Computed values

## Sr5Bi2OSe [P4/mmm, No. 123]
SG4 results
C13: 20.28 GPa
C33: 80.57 GPa
C44: 20.87 GPa
Poisson's ratio ν_H in the Hill approximation: 0.234
v_L (polycrystal): 3.681 km s⁻¹
polycrystalline transverse sound velocity: 2.169 km s⁻¹

## Nb2Co5NiAl4 [I4/mmm, No. 139]
OFR2 results
V/N: 12 Å^3/atom

## In6AsS4 [Cmcm, No. 63]
SevenNet-l3i5 (machine-learned potential) results
bulk modulus: 21 GPa

## K2RuF6 [P-3m1]
DFT (PBEsol) results
mean density of states in a window of roughly ±0.2 eV centred on E_F: 0.820 states/eV per atom
spin polarization near the Fermi level: -100 %
highest spin magnetic moment among all atomic sites: 1.506 μB

## LuAlSi2 [P-3m1, No. 164]
DFT (PBEsol) results
wavenumber of the lowest-lying optical phonon at the Brillouin zone centre (negative if imaginary): 72.62 cm^-1

## PtAgRu6 [P2/m], on the lattice of CoAgRu6
DFT (PBEsol) results
average nearest-neighbor distance: 2.606 Å
mean Pt-site bond distance (CN = 12): 2.701 Å

## In2Ge2O7 [Fd-3m, No. 227], -1.5% biaxial strain parallel to (111)
PBE0 results
calculated minimum direct band gap: 4.043 eV
experiment: unstrained In2Ge2O7 (C2/m): band gap 4.43 eV

## Ca2Ni6SnC [R-3m, No. 166], +1.2% biaxial strain parallel to (0001)
SevenNet-0 (machine-learned potential) results
V/N: 16 Å^3/atom

## BaGe2 [P-3m1, No. 164]
r2SCAN meta-GGA results
formation enthalpy: -0.6 eV atom⁻¹

## C8H12N4 [P-1, No. 2]
vdW-DF-cx results
remark: doubtful
average electron effective mass: 4.73 m_0

## IrAgZnGa [F-43m, No. 216]
DFT-LDA results
bulk modulus: 198 GPa

## LaOs2Hg2C [P4/mmm]
PET-OMAD-S (machine-learned potential) results
C44: 67.68 GPa
Poisson's ratio ν_H in the Hill approximation: 0.300
v_L (polycrystal): 4.392 km s⁻¹
polycrystalline transverse sound velocity: 2.346 km s⁻¹
Debye temperature Θ_D from the average sound velocity: 298.8 K

## CaYLi2Pb2 [P-3m1], on the lattice of CaYLi2Sn2
HSE12s results
mean density of states in a window of roughly ±0.2 eV centred on E_F: 0.387 states/eV per atom

## BaGe5 [P6/mmm, No. 191]
r2SCAN meta-GGA results
density ρ: 6.042 g/cm³
average nearest-neighbor distance: 2.765 Å
unit-cell edge length a: 4.802 Å
unit-cell edge length c: 6.889 Å
mean distance between the Ge site and its first-shell neighbors: 2.894 Å

## LaCuO3 [Ama2, No. 40]
optB88-vdW results
V/N: 14 Å^3/atom
experiment: LaCuO3 (P4/mmm): volume 11.59 Å³/atom (diffraction)

## MnFe2Al4 [R-3m, No. 166]
HSE06 hybrid DFT results
magnetic moment per atom: 1.0 Bohr magnetons per atom

## AgPd2Zn [P4/mmm, No. 123], initial structure: P4/mmm
DFT (PBEsol) results
remark: doubtful: differences from other cells or methods may come from unequal k-meshes, smearings or other settings
bulk modulus: 159 GPa

## Rb2LiRhF6 [Fm-3m, No. 225]
HSE06 hybrid DFT results
calculated minimum direct band gap: 4.434 eV

## SrTiH4 [R-3m, No. 166]
MACE-MPA-0 (machine-learned potential) results
C44: 37.79 GPa
Poisson's ratio ν_H in the Hill approximation: 0.260
v_L (polycrystal): 5.308 km s⁻¹
polycrystalline transverse sound velocity: 3.022 km s⁻¹
Debye temperature Θ_D from the average sound velocity: 454.2 K

## MgNbRh2 [Fm-3m, No. 225]
PBEsol+SOC results
mean density of states in a window of roughly ±0.2 eV centred on E_F: 0.822 states/eV per atom

## Sc4Ti2N [I4/mmm]
WC results
mean density of states in a window of roughly ±0.2 eV centred on E_F: 1.464 states/eV per atom
spin polarization near the Fermi level: 2.31 %
highest spin magnetic moment among all atomic sites: 1.609 μB

## 3R-NbS2
r2SCAN+D3(BJ) results
unit-cell edge length a: 3.329 Å
unit-cell edge length c: 18.14 Å
density ρ: 4.492 g/cm³
average nearest-neighbor distance: 2.470 Å
shortest center-to-vertex distance in the S coordination polyhedron: 2.468 Å
maximum first-shell bond length around sulfur: 2.473 Å
experiment: a = 3.33, c = 17.81 Å (rhombohedral), density 4.4 g/cm³ (rhombohedral, 298 K)

## ZrCr4Co [P4/mmm, No. 123]
r2SCAN+rVV10 results
remark: doubtful: the run may have ended in a false, metastable or unconverged electronic or spin state
magnetic moment per atom: 0.2 Bohr magnetons per atom

## Sc3GaAl3N7 [R3m, No. 160], ε_[1-100] = -1%, uniaxial
rSCAN results
calculated bandgap energy: 1.4 eV